{"compound": "chalcopyrite copper indium disulfide", "system": "(100) biaxial strain, ε = -2%", "experimental value": "unstrained CuInS2 (I-42d): volume 21.04 Å³/atom (diffraction)", "method": "B3LYP", "average volume per atom [Å³ per atom]": 22}
{"compound": "Sc3ZnC", "space_group": "P63/m", "method": "hybrid DFT (HSE06)", "calculated band gap [eV]": 0.0}
{"compound": "AsBSi2", "space_group": "I-42d", "method": "DFT (r2SCAN)", "E_form [eV atom⁻¹]": -0.1}
{"compound": "Al4BSb5", "space_group": "R3m", "method": "DFT-LDA", "E_form [eV atom⁻¹]": 0.0}
{"compound": "La2PSe", "space_group": "P4/mmm", "method": "DFT (PBEsol)", "average volume per atom [Å³ per atom]": 27}
{"compound": "F6InSc", "space_group": "Fm-3m", "method": "DD-r2SCANH", "calculated band gap [eV]": 12.3}
{"compound": "ScPdGe", "space_group": "P-62m", "method": "MACE-MPA-0 (machine-learned potential)", "E_form [eV atom⁻¹]": -0.9}
{"compound": "AgHfS4Sc", "space_group": "Imma", "system": "in the unit cell of ScAgTiS4", "method": "hybrid DFT (HSE06)", "calculated minimum direct energy gap [eV]": 1.193}
{"compound": "KSnH", "space_group": "Ama2", "system": "-3% biaxial strain in the (001) plane", "method": "DFT-LDA", "remark": "doubtful: it relaxed to a cell whose proportions differ from the given one's by over 8%", "softest optical mode frequency at q = 0 (negative if unstable) [cm-1]": 34.78}
{"compound": "AsBeHSr", "space_group": "P3m1", "method": "DFT (r2SCAN)", "average ε∞": 7.741, "mean long-wavelength refractive index": 2.782}
{"compound": "GaPt2Sc", "space_group": "P4/mmm", "method": "DFT (r2SCAN)", "average volume per atom [Å³ per atom]": 16}
{"compound": "GaSiTi6", "space_group": "P-6m2", "method": "DFT (r2SCAN)", "E_form [eV atom⁻¹]": -0.4}
{"compound": "InLuNi4", "space_group": "F-43m", "method": "hybrid DFT (HSE06)", "average volume per atom [Å³ per atom]": 14}
{"compound": "Ag5Al", "space_group": "P-62m", "method": "DFT (r2SCAN)", "basal-plane resistivity due to electron-phonon scattering at 300 K [μΩ-cm]": 5.471, "phonon-limited electrical resistivity ρc at 300 K [μΩ-cm]": 3.692, "EPC constant λ": 0.231, "electron mean free path λ (300 K) [nm]": 23.80}
{"compound": "CsLiI2", "space_group": "P4/nmm", "method": "DFT (r2SCAN)", "hole effective mass mh* harmonically averaged over directions [m₀]": 0.683}
{"compound": "HgRuZr2", "space_group": "P4/mmm", "method": "optB86b-vdW", "density of states within about 0.2 eV of the Fermi energy [states/eV per atom]": 0.729, "Fermi-surface average of vF [10⁵ m/s]": 3.411}
{"compound": "Hf2S3Se", "space_group": "Pm", "system": "(100) biaxial strain, ε = -1.5%", "method": "HSE06+D3", "longest Hf–neighbour distance in the first coordination sphere [Å]": 2.647, "lattice strain perpendicular to the (100) planes [%]": 0.542}
{"compound": "TiSi2-type titanium digermanide", "system": "uniaxial strain ∥ [001]: -1.5%", "experimental value": "TiGe2 (Fddd): a = 8.618, b = 5.037, c = 8.796 Å (powder XRD, on the paper's own axes); unstrained TiGe2 (TiSi2 type, Fddd): density 6.69 g/cm³ (X-ray)", "method": "DFT (r2SCAN)", "cell parameter a [Å]": 5.071, "lattice parameter b [Å]": 8.643, "lattice parameter c [Å]": 8.601, "mass density [g/cm3]": 6.805, "nearest-neighbor distance averaged over all atoms [Å]": 2.591, "smallest first-neighbour distance of titanium [Å]": 2.591}
{"compound": "F3H2P", "space_group": "Cmcm", "system": "at 2 gigapascals", "method": "RS-DDH", "calculated band gap [eV]": 11.4}
{"compound": "CFeY2Zn", "space_group": "P4/mmm", "method": "hybrid DFT (HSE06)", "remark": "without LO-TO splitting", "highest Γ-point phonon frequency [cm-1]": 684}
{"compound": "O4V2Zn", "space_group": "Fd-3m", "method": "TASK", "remark": "not the ground state", "net spin moment [Bohr magnetons per atom]": 0.6}
{"compound": "GaSrZn", "space_group": "Imm2", "method": "BLYP", "calculated band gap [eV]": 0.0}
{"compound": "KNbCl6", "space_group": "R-3", "system": "at 8 GPa", "method": "GAM", "softest optical mode frequency at q = 0 (negative if unstable) [cm-1]": 94.31, "average ε∞": 4.616, "mean long-wavelength refractive index": 2.148, "double refraction (ne − no)": 0.001}
{"compound": "LuBrI2", "space_group": "P21/m", "system": "-1.5% biaxial strain in the (010) plane", "method": "r2SCAN+D3(BJ)", "energy relative to the unstrained structure [meV atom⁻¹]": 1.120, "avg. in-plane stress (+ = tension) [GPa]": -0.344}
{"compound": "Sr2Ni3P4", "space_group": "P-4m2", "method": "DFT (PBEsol)", "electrical resistivity at 300 K [μΩ-cm]": 28}
{"compound": "MnPd2Pt", "space_group": "P4/mmm", "method": "DFT (PBEsol)", "density of states within about 0.2 eV of the Fermi energy [states/eV per atom]": 1.033, "Fermi-surface average of vF [10⁵ m/s]": 3.208, "electron spin polarization in an energy window around EF [%]": 16.42, "Hill-averaged shear modulus GH [GPa]": 81.54, "polycrystalline Young's modulus (Hill) [GPa]": 215.7, "elastic modulus C11 [GPa]": 269.0}
{"compound": "AuCl2HK4", "space_group": "P2/m", "method": "DFT (PBEsol)", "calculated minimum direct energy gap [eV]": 2.454}
{"compound": "AuTi2", "space_group": "I4/mmm", "method": "OFR2", "average volume per atom [Å³ per atom]": 17}
{"compound": "Zr3RuPt2", "space_group": "P4/mmm", "method": "SG4", "average volume per atom [Å³ per atom]": 18}
{"compound": "In4PTe3", "space_group": "Pm-3m", "method": "PET-OMAD-S (machine-learned potential)", "Hill-averaged shear modulus GH [GPa]": 23.16, "polycrystalline Young's modulus (Hill) [GPa]": 60.71, "largest normal-mode wavenumber at the simulation cell's Brillouin-zone center [cm-1]": 142.7, "Hill-averaged Poisson ratio": 0.310, "aggregate compressional wave velocity VP [km s⁻¹]": 3.540, "polycrystalline shear wave velocity [km s⁻¹]": 1.856}
{"compound": "CuNbRuW", "space_group": "P2/m", "method": "MACE-MPA-0 (machine-learned potential)", "Hill-averaged shear modulus GH [GPa]": 61.71, "polycrystalline Young's modulus (Hill) [GPa]": 170.6, "Hill-averaged Poisson ratio": 0.382, "aggregate compressional wave velocity VP [km s⁻¹]": 5.155, "polycrystalline shear wave velocity [km s⁻¹]": 2.251, "Debye temperature ΘD from the average sound velocity [K]": 306.6}
{"compound": "V3CrRu4", "space_group": "Im-3m", "method": "WC", "net spin moment [Bohr magnetons per atom]": 0.4}